Simulation summary

DFT-PBE predicts that Zr3Si2B4 (No. 71) has a mass per unit volume of 5.56 g/cm³, an E_coh of 6.58 eV/atom and a density of states at the Fermi energy of 0.30 per eV per atom.
DFT (LDA) gives PbMo6S8 (R-3) (compare: mixture) a volume in the local-density approximation of 17.75 Å3/atom, a LDA formation energy of -0.797 eV/atom and a maximum local magnetic moment (LDA) of 0.00 μB. As measured, it has a volume of 18.63 Å³/atom (diffraction).
DFT-PBE gives RuBeSi (Fdd2) a shear modulus G of 144.8 GPa and an E-modulus of 355 GPa.
DFT-PBE gives CrOI (No. 59) a mass per unit volume of 4.82 g/cm³, a decomposition energy (negative if stable) of 139 meV/atom and an E_coh of 4.00 eV/atom.
DFT-HSE06 gives Mg2ZnN2 (No. 115) a calculated E_g of 1.99 eV.
r²SCAN with spin-orbit coupling predicts that chalcopyrite LiAlTe2 has a r2SCAN+SOC band gap of 2.52 eV.
DFT-HSE06 gives Cu2BeSiS4 (I-4) a calculated E_g of 3.01 eV.
r²SCAN+rVV10 gives Mo3B2S9 (No. 189) a volume per atom of 18.0 Å3/atom.
r²SCAN+U predicts that γ-Ti3O5 has a volume per atom of 10.9 Å3/atom. In experiments on Ti3O5 (C2/c), the volume is 10.68 Å³/atom (300 K, diffraction).
r²SCAN+rVV10 gives LuOBr (No. 129) an E_form of -3.18 eV/atom.
r²SCAN+rVV10 gives Rb2Mo6Se3S3 (No. 174) a mass per unit volume of 5.60 g/cm³, a decomposition energy (negative if stable) of 2 meV/atom, an E_coh of 4.82 eV/atom and a density of states at the Fermi energy of 0.01 per eV per atom.
DFT-PBE predicts that CuCr2S4 (No. 12) has an E_form of -0.56 eV/atom.
DFT-HSE06 predicts that InAlP2 (No. 122) has a calculated E_g of 2.34 eV. When In0.5Al0.5P (zincblende random alloy, F-43m) is measured, the smallest direct gap is 2.6 eV (film, low-temperature optical absorption).
DFT-r2SCAN predicts that Y2NiIr6 (No. 166) has an E_form of -0.59 eV/atom.
DFT (LDA) predicts that KLi6AsSe2 (R-3m) (compare: mixture) has a volume in the local-density approximation of 16.84 Å3/atom and a LDA formation energy of -1.060 eV/atom.
DFT-r2SCAN gives HfRe (No. 221) an E_form of -0.34 eV/atom.